Calculated properties

Task: estimate the DFT (PBEsol) result for wurtzite aluminium nitride (space group P63mc) (+4.5% biaxial strain in the (0001) plane, other dimensions held).
Answer: harmonic mean of the directional hole effective masses 0.600 m_0, E_strained − E_unstrained 61.51 meV per atom and mean biaxial stress (tension positive) 19.08 GPa

Q: What does r²SCAN+rVV10 give for Li4HCl3 (space group Pm-3m)?
A: The harmonic mean of the directional hole effective masses is 1.614 m_0.

Task: estimate the DFT-LDA result for rorisite (CaFCl) (-1.5% biaxial strain in the (001) plane) (remark: doubtful).
Answer: harmonic mean of the directional hole effective masses 6.019 m_0

Task: estimate the DFT (PBEsol) result for boron subphosphide (space group R-3m).
Answer: harmonic mean of the directional hole effective masses 0.715 m_0

Task: estimate the DFT-LDA result for Na2LiRh3O6 (space group C2/m) (remark: doubtful).
Answer: harmonic mean of the directional hole effective masses 4.726 m_0

Task: estimate the PBE+D3 result for 2H-stannic sulfide (-1.5% biaxial strain in the (0001) plane).
Answer: harmonic mean of the directional hole effective masses 0.581 m_0, E_strained − E_unstrained 4.981 meV per atom and mean biaxial stress (tension positive) -2.332 GPa

Task: estimate the DFT (PBEsol) result for CsRb2I3 (space group P-3m1).
Answer: harmonic mean of the directional hole effective masses 0.839 m_0, polycrystalline shear modulus in the Voigt-Reuss-Hill approximation 7.57 GPa, aggregate Young's modulus Y (VRH) 19.09 GPa, highest Γ-point phonon frequency of the simulation cell 68.61 cm^-1, enthalpy of mixing ΔH_mix from the Pm-3m end members CsI and RbI 4.124 meV per atom and Hill-averaged Poisson ratio 0.262

Task: estimate the DFT (PBE) result for MgZnO2 (space group P4/mmm).
Answer: harmonic mean of the directional hole effective masses 0.762 m_0

Task: estimate the DFT (PBEsol) result for lithium fluoride (space group Fm-3m) (remark: doubtful).
Answer: harmonic mean of the directional hole effective masses 2.300 m_0

Task: estimate the PW91 result for zinc-blende InP (space group F-43m) (at 3 GPa).
Answer: harmonic mean of the directional hole effective masses 0.145 m_0
In the lab, InP (F-43m) at ambient pressure shows a hole mass of 0.64 m_e (weighted average).

Q: What does WC give for antifluorite dirubidium telluride (remark: doubtful)?
A: The harmonic mean of the directional hole effective masses is 2.211 m_0.

Task: estimate the DFT (PBEsol) result for Al3PAs2 (space group P3m1) (-1% biaxial strain in the (10-10) plane).
Answer: harmonic mean of the directional hole effective masses 0.287 m_0, E_strained − E_unstrained 2.130 meV per atom and mean biaxial stress (tension positive) -1.532 GPa

Task: estimate the DFT (PBEsol) result for LiI (space group Fm-3m).
Answer: harmonic mean of the directional hole effective masses 0.758 m_0

Task: estimate the DFT-LDA result for zinc-blende boron monophosphide (-2.4% biaxial strain in the (001) plane).
Answer: harmonic mean of the directional hole effective masses 0.277 m_0

Q: What does DFT (PBEsol) give for B2AsSb (space group R3m) (+3% uniaxial strain along [0001], other dimensions held)?
A: The harmonic mean of the directional hole effective masses is 0.228 m_0, the E_strained − E_unstrained is 11.93 meV per atom and the axial stress under uniaxial loading (tensile positive) is 7.968 GPa.

Task: estimate the GFN1-xTB (tight binding) result for zinc-blende SiGe (space group F-43m) (-1% biaxial strain in the (001) plane) (remark: doubtful: the gap is so narrow that the bands may be inverted).
Answer: harmonic mean of the directional hole effective masses 0.212 m_0

Task: estimate the DFT (PBEsol) result for 2H-silver cobaltite (space group P63/mmc) (remark: doubtful: the gap is so narrow that the bands may be inverted).
Answer: harmonic mean of the directional hole effective masses 4.043 m_0

Q: What does DFT (PBEsol) give for layered LiRhO2 (remark: doubtful)?
A: The harmonic mean of the directional hole effective masses is 3.168 m_0.

Q: What does r2SCAN meta-GGA give for cubic diamond (carbon)?
A: The harmonic mean of the directional hole effective masses is 0.321 m_0.
Measurements on it find a hole mass of 0.75 m_e (diamond, 298 K).

Task: estimate the LAK result for sphalerite zinc monoselenide.
Answer: harmonic mean of the directional hole effective masses 0.317 m_0
As measured, it has a hole mass of 0.6 m_e (zincblende).

Task: estimate the WC result for antifluorite dilithium selenide.
Answer: harmonic mean of the directional hole effective masses 0.564 m_0

Q: What does BLYP give for akimotoite (magnesium metasilicate) (space group R-3) (at 3 GPa) (remark: doubtful)?
A: The harmonic mean of the directional hole effective masses is 2.563 m_0.

Task: estimate the DFT (PBEsol) result for InGa2P3 (space group I-4m2).
Answer: harmonic mean of the directional hole effective masses 0.181 m_0, polycrystalline shear modulus in the Voigt-Reuss-Hill approximation 43.92 GPa, aggregate Young's modulus Y (VRH) 110.9 GPa, elastic stiffness constant C11 144.5 GPa and elastic stiffness constant C12 30.04 GPa

Task: estimate the DFT (PBEsol) result for zinc-blende ZnS.
Answer: harmonic mean of the directional hole effective masses 0.354 m_0, polycrystalline shear modulus in the Voigt-Reuss-Hill approximation 34.54 GPa, aggregate Young's modulus Y (VRH) 90.58 GPa, elastic stiffness constant C11 107.8 GPa and elastic stiffness constant C12 66.08 GPa
Experimentally, ZnS (F-43m) has a hole mass of 0.59 m_e (zincblende, 300 K), a shear modulus of 30.9 GPa (isotropic average of measured elastic constants), a Young's modulus of 75 GPa (zincblende), a C11 of 104.6 GPa (single crystal, 300 K) and a C12 of 65.3 GPa (zincblende, 300 K).

Task: estimate the PW91 result for zinc-blende cadmium(II) telluride (at 4 GPa).
Answer: harmonic mean of the directional hole effective masses 0.169 m_0
When CdTe (zincblende, F-43m) at ambient pressure is measured, the hole mass is 0.75 m_e (300 K).

Q: What does DFT (PBE) give for CuAu-I GaAlAs2 (+1.6% uniaxial strain along [001])?
A: The harmonic mean of the directional hole effective masses is 0.149 m_0.

Q: What does DFT (PBEsol) give for GaAl3N4 (space group P3m1)?
A: The harmonic mean of the directional hole effective masses is 0.710 m_0.

Q: What does DFT (PBE) give for 3C-SiC (space group F-43m)?
A: The harmonic mean of the directional hole effective masses is 0.495 m_0.
In experiments on it, the hole mass is 0.45 m_e (3C).

Task: estimate the GFN1-xTB (tight binding) result for GeSiC2 (space group P-4m2) (+1% uniaxial strain along [001], other dimensions held).
Answer: harmonic mean of the directional hole effective masses 0.649 m_0, E_strained − E_unstrained 1.102 meV per atom and axial stress under uniaxial loading (tensile positive) 2.982 GPa

Q: What does DFT (PBEsol) give for YPS4 (space group I-4)?
A: The harmonic mean of the directional hole effective masses is 0.564 m_0, the polycrystalline shear modulus in the Voigt-Reuss-Hill approximation is 17.02 GPa, the aggregate Young's modulus Y (VRH) is 43.02 GPa, the elastic stiffness constant C11 is 67.65 GPa and the elastic stiffness constant C12 is 15.00 GPa.

Q: What does mBJ give for Zn3S2Se (space group I-4m2)?
A: The harmonic mean of the directional hole effective masses is 0.516 m_0.

Task: estimate the LAK result for magnesium aluminium oxide spinel (space group Fd-3m) (-3% uniaxial strain along [001], other dimensions held) (remark: doubtful).
Answer: harmonic mean of the directional hole effective masses 2.616 m_0